Computed values

L12 MnPd3 was studied in r2SCAN, where its cell volume per atom equals 14.8 Å³ per atom. Experimentally, MnPd3 (I4/mmm) has a volume of 14.83 Å³/atom (diffraction). InSbTe3 (R3m) was studied in vdW-DF3-opt2, where its cell volume per atom equals 31.7 Å³ per atom. NaScHfO4 (Pmc2_1) was studied in r2SCAN+rVV10, where its cell volume per atom equals 11.9 Å³ per atom. Within r2SCAN+rVV10, CaHg3 (P6_3/mmc) is found to have a cell volume per atom of 23.8 Å³ per atom. MgHgSi2As4 (I-4) was studied in r2SCAN+rVV10, where its cell volume per atom equals 23.4 Å³ per atom. Y2FeC2 (Pnma) was studied in r2SCAN+rVV10, where its cell volume per atom equals 15.3 Å³ per atom. Within r2SCAN, WSb2O6 (P-1) is found to have a cell volume per atom of 14.3 Å³ per atom. When it is measured, the volume is 14.04 Å³/atom (295 K, diffraction). Mg7Au2In (I4/mmm) was studied in r2SCAN, where its cell volume per atom equals 21.7 Å³ per atom. La4GaI5 (C2/m) was studied in r2SCAN+rVV10, where its cell volume per atom equals 38.6 Å³ per atom. Ba2Mg16In (R3m) was studied in r2SCAN, where its cell volume per atom equals 26.4 Å³ per atom. Within r2SCAN+rVV10, CoNb3Se8 (P-6m2) is found to have a cell volume per atom of 21.2 Å³ per atom. Within r2SCAN, 6H-Ba3CaRu2O9 is found to have a cell volume per atom of 14.7 Å³ per atom. Experiment gives it a volume of 14.64 Å³/atom (diffraction). Within r2SCAN, In3AsS3 (R3m) is found to have a cell volume per atom of 26.7 Å³ per atom. V2Se3S (Pm) was studied in r2SCAN+rVV10, where its cell volume per atom equals 19.6 Å³ per atom. Within r2SCAN, ScTiO (P4/nmm) is found to have a cell volume per atom of 13.3 Å³ per atom. Y2Ru2Si2C (C2/m) was studied in r2SCAN, where its cell volume per atom equals 16.8 Å³ per atom. Within r2SCAN+rVV10, LiAsO3 (C2/c) is found to have a cell volume per atom of 11.3 Å³ per atom. Experimentally, it has a volume of 11.80 Å³/atom (diffraction). ErPd3Zn2 (P6_3/mmc) was studied in r2SCAN, where its cell volume per atom equals 16.6 Å³ per atom. Ba4HfSb4 (P-43n) was studied in r2SCAN+rVV10, where its cell volume per atom equals 41.4 Å³ per atom. Al4SiO8 (C2/m) was studied in PBEsol, where its cell volume per atom equals 9.6 Å³ per atom. TiRuAs (Ima2) was studied in r2SCAN, where its cell volume per atom equals 14.8 Å³ per atom. Within r2SCAN+rVV10, Ag2ZnGeTe3S (Cm) is found to have a cell volume per atom of 27.5 Å³ per atom. AgZn4 (P2_1/m) was studied in r2SCAN, where its cell volume per atom equals 14.6 Å³ per atom. Pd5Au7 (C2/m) was studied in r2SCAN, where its cell volume per atom equals 16.4 Å³ per atom.